Computed values

According to PBEsol, Al<sub>4</sub>NPAs<sub>2</sub> (Cm) has a volume of 19 A^3/atom.
According to PBEsol, HfZrCN (P2/m) (P2/m order with 67% unlike pairs) has a volume of 12 A^3/atom.
According to PBEsol, SnGeSi<sub>3</sub> (R3m) (-1% biaxial strain in the (0001) plane) has a volume of 23 A^3/atom.
According to PET-MAD-S 1.6+D3(BJ) (machine-learned potential), Be<sub>4</sub>I<sub>5</sub>Br<sub>3</sub> (P1) (at 1.5 GPa) has a volume of 28 A^3/atom.
At the PBE level, GeSnO4 (Cmmm) shows a volume of 11 A^3/atom.
According to PBEsol, YGa<sub>2</sub>AlN<sub>4</sub> (Pm) has a volume of 13 A^3/atom.
According to SevenNet-l3i5 (machine-learned potential), BaSr2Ti3O9 (P-3m1) has a volume of 13 A^3/atom.
According to PBEsol, PbSrTi<sub>2</sub>O<sub>6</sub> (P4mm) has a volume of 12 A^3/atom.
According to PBEsol, AgCuO (Cmme) (at 2.5 GPa) has a volume of 14 A^3/atom.
According to GFN1-xTB (tight binding), Pb6CdZnSe8 (P2/m) has a volume of 25 A^3/atom.
According to PET-OMAD-S (machine-learned potential), AuC<sub>6</sub> (P6/mmm) (at 6 GPa) has a volume of 11 A^3/atom.
According to PBEsol, MgTaNbO6 (P-421m) (-0.8% uniaxial strain along [001]) has a volume of 11 A^3/atom.
According to LDA, 3R-TaS2 (R3m) has a volume of 18 A^3/atom. When TaS2 (Fmm2) is measured, the volume is 35.06 Å³/atom (diffraction).
At the LDA level, Ti<sub>2</sub>CN (P4/mmm) shows a volume of 9 A^3/atom.
At the LDA level, Ge<sub>2</sub>SbGaTe<sub>5</sub> (P3m1) shows a volume of 27 A^3/atom.
At the PET-OMat-S (machine-learned potential) level, V<sub>2</sub>S<sub>5</sub> (Pmmn) shows a volume of 27 A^3/atom.
According to Stillinger-Weber (force field), CdZn<sub>4</sub>Se<sub>5</sub> (I-4m2) (+1.6% uniaxial strain along [110]) has a volume of 24 A^3/atom.
According to PBEsol, W5Ge3 (P63/mcm) (+2.25% biaxial strain in the (0001) plane) has a volume of 16 A^3/atom.
At the PBE+D3(BJ) level, AgAl5S8 (F-43m) shows a volume of 18 A^3/atom.
According to PET-OMat-S (machine-learned potential), BAlP<sub>2</sub> (P-4m2) has a volume of 16 A^3/atom.
At the PBE level, TaNbAsP (Imm2) (+1% biaxial strain in the (001) plane) shows a volume of 17 A^3/atom.
At the MACE-MPA-0 (machine-learned potential) level, Ta<sub>2</sub>Al<sub>3</sub>C<sub>4</sub> (P6<sub>3</sub>/mmc) (-2% biaxial strain in the (11-20) plane) shows a volume of 11 A^3/atom.
At the PET-MAD-S 1.6 (machine-learned potential) level, LiI (P63mc) shows a volume of 33 A^3/atom. In experiments on LiI (Fm-3m), the volume is 27.00 Å³/atom (diffraction).
At the rigid-ion Morse (force field) level, GeSi3O8 (C2) shows a volume of 14 A^3/atom.